We ran PET-OMat-S (machine-learned potential) on AgScO2 in R-3m and found that its wavenumber of the lowest-lying optical phonon at the Brillouin zone centre (negative if imaginary) is -50.09 cm⁻¹. When ordered Ga0.25Al0.75As in Amm2 (biaxial ε_∥ = -2.4%, (100) plane) is calculated with PBEsol, the wavenumber of the lowest-lying optical phonon at the Brillouin zone centre (negative if imaginary) is 56.00 cm⁻¹. When InGaS2 in P63mc (on the lattice of InGaSe2) is calculated with PBE+D3(BJ), the wavenumber of the lowest-lying optical phonon at the Brillouin zone centre (negative if imaginary) is 14.76 cm⁻¹. When Pb2PH in P3m1 is calculated with vdW-DF-cx, the wavenumber of the lowest-lying optical phonon at the Brillouin zone centre (negative if imaginary) is 41.21 cm⁻¹. When In1 N4 Sc2 Y1 in I4/mmm is calculated with PBEsol (remark: doubtful: two programs disagree under PBEsol), the wavenumber of the lowest-lying optical phonon at the Brillouin zone centre (negative if imaginary) is 116.3 cm⁻¹. In the lab, Ga0.5Al0.5N (alloy, P63mc) shows an electronic permittivity of 4.4 (film, in the basal plane, infrared ellipsometry). When ordered Ga0.5Al0.5N in Pmc21 (-1% [010] uniaxial strain) is calculated with PBEsol, the wavenumber of the lowest-lying optical phonon at the Brillouin zone centre (negative if imaginary) is 141.3 cm⁻¹, the mean clamped-ion dielectric constant is 5.153 and the orientationally averaged refractive index in the long-wavelength limit is 2.270. We ran r2SCAN on ordered W0.5Mo0.5O3 in Amm2 (biaxial ε_∥ = +2%, (001) plane) and found that its wavenumber of the lowest-lying optical phonon at the Brillouin zone centre (negative if imaginary) is -177.4 cm⁻¹. We ran MACE-MPA-0 (machine-learned potential) on Al1 Cu1 Pt6 in P4/mmm and found that its wavenumber of the lowest-lying optical phonon at the Brillouin zone centre (negative if imaginary) is 70.65 cm⁻¹. When cubic Cs3AlF6 (-0.5% [110] uniaxial strain) is calculated with r2SCAN, the wavenumber of the lowest-lying optical phonon at the Brillouin zone centre (negative if imaginary) is -35.56 cm⁻¹, the mean clamped-ion dielectric constant is 2.208 and the orientationally averaged refractive index in the long-wavelength limit is 1.486. When ordered Ga0.2Al0.8Sb in Imm2 is calculated with PBEsol, the wavenumber of the lowest-lying optical phonon at the Brillouin zone centre (negative if imaginary) is 48.39 cm⁻¹. When zinc-blende InP in F-43m (+2.4% shear strain between [110] and [001]) is calculated with Vashishta (force field), the wavenumber of the lowest-lying optical phonon at the Brillouin zone centre (negative if imaginary) is 317.7 cm⁻¹. We ran MACE-MPA-0 (machine-learned potential) on C3 Hf2 Si3 Sn2 in R3m and found that its wavenumber of the lowest-lying optical phonon at the Brillouin zone centre (negative if imaginary) is -48.71 cm⁻¹. When Mg4Sb2Se in P4/mmm is calculated with PET-OMat-S (machine-learned potential), the wavenumber of the lowest-lying optical phonon at the Brillouin zone centre (negative if imaginary) is -59.54 cm⁻¹. We ran Stillinger-Weber (force field) on ordered Cd0.5Zn0.5S0.5Se0.5 in Pmm2 (biaxial ε_∥ = +0.75%, (100) plane) and found that its wavenumber of the lowest-lying optical phonon at the Brillouin zone centre (negative if imaginary) is 126.4 cm⁻¹. When ordered PbSnS1.5Se0.5 in R3m is calculated with PET-MAD-S 1.6 (machine-learned potential), the wavenumber of the lowest-lying optical phonon at the Brillouin zone centre (negative if imaginary) is -26.10 cm⁻¹. We ran LDA on Ge2 Si1 in C2/m (pressure: 4 GPa) and found that its wavenumber of the lowest-lying optical phonon at the Brillouin zone centre (negative if imaginary) is 86.22 cm⁻¹.